DFT results

[DFT (PBEsol)] ThBeB3 (P4/mbm): net magnetic moment μ = 0.00 μB per atom
[r2SCAN+U] C2/c clinoferrosilite (ferrous metasilicate): atomic volume = 11.2 Å³/atom [experiment: FeSiO3 (Pbca): volume = 10.94 Å³/atom (diffraction)]
[r2SCAN+rVV10] Ag2Te3 (Fdd2): atomic volume = 26.4 Å³/atom
[Boltzmann equation in the hybrid HSE06, with Si's mass set to 72.6] BeSiO3 (Aem2), temperature: 300, grain: 20, mass of: Si, mass: 72.6: HSE06 Boltzmann-transport mean phonon thermal conductivity at 300 K with mass substitution on one element = 34.33 W m⁻¹ K⁻¹, maximum directional κ_lat at T = 300 K from the phonon BTE with HSE06 force constants and an artificial mass for one element = 42.24 W m⁻¹ K⁻¹, lattice thermal conductivity along the least conductive direction at 300 K (BTE, HSE06, atomic mass of one element changed) = 28.22 W m⁻¹ K⁻¹, HSE06 BTE anisotropy factor of κ_lat (max/min over directions) at T = 300 K with the mass of one atomic species changed = 1.50, average isotopically pure lattice thermal conductivity at 300 K (BTE, HSE06, atomic mass of one element changed) = 34.67 W m⁻¹ K⁻¹, HSE06-BTE average phonon linewidth normalized by frequency at 300 K with mass substitution on one element = 0.85 %
[DFT (r2SCAN)] LiPaO3 (R3c): mass per unit volume = 7.20 g cm⁻³, energy relative to competing phases = 46 meV per atom, cohesive energy = 6.63 eV per atom
[hybrid DFT (HSE06)] Zr2O3S (P4/nmm): calculated Eg = 2.74 eV
[DFT (r2SCAN)] MgZr2N3 (C2/m): calculated Eg = 0.00 eV
[r2SCAN0] Sr3Lu4O9 (P2/m): net magnetic moment μ = 0.00 μB per atom
[AMSET without the carriers' screening of phonons (r2SCAN's bands fitted to HSE06's, with spin-orbit coupling)] NaCu3TiSe4 (P-43m), temperature: 300, bands: hse06, carriers: electrons, doping: 19: S (AMSET, ne = 10¹⁹ cm⁻³, T = 300 K) = -492 μV/K, peak n-type thermoelectric power factor S²σ at 300 K from AMSET = 16.0 μW/(cm K²), n-type PF_max at 300 K (AMSET, best axis) = 16.0 μW/(cm K²), n-type power factor anisotropy at 300 K (AMSET, best-axis peak over worst-axis value at the same doping) = 1.0, peak n-type ZT at 300 K with an assumed lattice thermal conductivity = 0.37
[r2SCAN+rVV10] MgSb2I2(0001) slab (R3m): surface energy = 0.11 J/m2
[r2SCAN+rVV10] Bi2Te (P-3m1): atomic volume = 35.0 Å³/atom
[DFT (PBEsol)] TiPdSn (P-4m2): bulk modulus K = 132 GPa
[r2SCAN+rVV10] Na2LaO2 (P-3m1): bulk modulus K = 38 GPa
[DFT (PBEsol)] LiCuSb (F-43m), (111) surface: surface energy = 0.80 J/m2
[DFT (r2SCAN)] Co2Be6B(10-11) slab (P-62m) (remark: perhaps lowered by a distortion): surface energy = 1.95 J/m2
[DFT (r2SCAN)] AgInGeTe4 (I-4): bulk modulus K = 25 GPa
[hybrid DFT (HSE06)] Y2SnS4 (R-3m): calculated minimum direct energy gap = 2.01 eV, calculated band gap including spin-orbit coupling = 1.96 eV
[DFT (r2SCAN)] Nb12CdSb3 (Fm-3): net magnetic moment μ = 0.00 μB per atom
[r2SCAN's bands fitted to HSE06's (with spin-orbit coupling)] Y2Te3 (Immm), temperature: 300, bands: hse06, carriers: electrons, doping: 19: input bandgap (HSE06+SOC) = 0.58 eV
[DFT (r2SCAN)] W4ReN3 (P3m1): mass per unit volume = 17.42 g cm⁻³, energy relative to competing phases = 97 meV per atom, cohesive energy = 6.99 eV per atom, total DOS at the Fermi energy = 0.28 per eV per atom
[DFT (r2SCAN)] AlCr2Nb3O12 (P2/c): mass per unit volume = 5.32 g cm⁻³, energy relative to competing phases = 6 meV per atom, cohesive energy = 6.39 eV per atom
[DFT (r2SCAN)] ZrTiTe3 (R-3) (remark: the magnetic order is undecided): maximum local magnetic moment = 1.04 Bohr magnetons, net magnetization = 0.00 T, absolute DOS spin polarization at EF = 0.00 %
[DFT (r2SCAN)] loellingite iron diarsenide(110) slab, non-spin-polarized: surface energy = 1.66 J/m2
[DFT (r2SCAN)] TiMoSb3 (P-4c2), (113) surface: surface energy = 0.90 J/m2
[Boltzmann equation in PET-OMat, on a structure that the potential relaxed and DFT didn't] CuPtO2 (I-4m2), temperature: 300, grain: 50: four-phonon scattering rate normalized to the total rate for heat-carrying phonons at 300 K (BTE with MLP force constants) = 7.9 %, Λ at κ_cum/κL = 0.5 (MLP-based phonon BTE, 300 K) = 203.4 nm, aa component of the lattice thermal conductivity tensor at 300 K (phonon Boltzmann equation, ML interatomic potential) = 10.73 W m⁻¹ K⁻¹, bb component of the lattice thermal conductivity tensor at 300 K (BTE with MLIP force constants) = 10.73 W m⁻¹ K⁻¹, c-axis phonon thermal conductivity κph at T = 300 K (Boltzmann transport equation, MLFF) = 16.53 W m⁻¹ K⁻¹, orientationally averaged lattice thermal conductivity κ_lat with grain-boundary scattering (d = 50 nm, T = 300 K, ML potential, BTE) = 4.07 W m⁻¹ K⁻¹
[Boltzmann equation in PET-MAD, on a structure that the potential relaxed and DFT didn't] Cs2NaAlBi2 (Ibam), temperature: 300: average lattice thermal conductivity at 300 K from the Boltzmann transport equation with a machine-learned potential = 0.90 W m⁻¹ K⁻¹, lattice thermal conductivity (LTC) along the highest-LTC direction, MLFF-based BTE, 300 K = 1.50 W m⁻¹ K⁻¹, Boltzmann-transport lattice thermal conductivity κl along the poorest-conducting direction at 300 K from a machine-learned force field = 0.42 W m⁻¹ K⁻¹, lattice thermal conductivity anisotropy ratio κ_max/κ_min at 300 K (BTE, machine-learned potential) = 3.57, isotopically pure mean κL at 300 K (MLIP, BTE) = 0.90 W m⁻¹ K⁻¹, MLIP-predicted mean relative line width of the phonon modes at 300 K from the Peierls-Boltzmann equation = 1.85 %
[DFT (r2SCAN)] AgCrP2S6 (R3): bulk modulus K = 40 GPa
[r2SCAN's bands fitted to HSE06's (with spin-orbit coupling)] Au3SbS3 (R3c), temperature: 600, bands: hse06, carriers: electrons, doping: 19: input bandgap (HSE06+SOC) = 1.65 eV
[r2SCAN+rVV10] HfBeB (P-6m2): atomic volume = 11.2 Å³/atom
[DFT (r2SCAN)] GeSi4Se6 (F-43m): shear elastic modulus = 26 GPa, Young's modulus E = 63 GPa
[hybrid DFT (HSE06)] half-Heusler TiNiGe (F-43m): HSE06 Fermi surface complexity factor for electrons = 4.3, smallest principal electron effective mass (HSE06) = 0.68 m₀, me* (HSE06, heaviest direction) = 0.68 m₀, smallest HSE06 direct gap between the first and second conduction bands near the band edge = 1.03 eV, assured Fermi surface complexity factor for electrons from HSE06 = 4.3, assured electron DOS mass mde calculated with the HSE06 hybrid functional = 1.79 m₀
[r2SCAN+rVV10] MgBe4Te4S (P3m1): formation energy = -0.70 eV per atom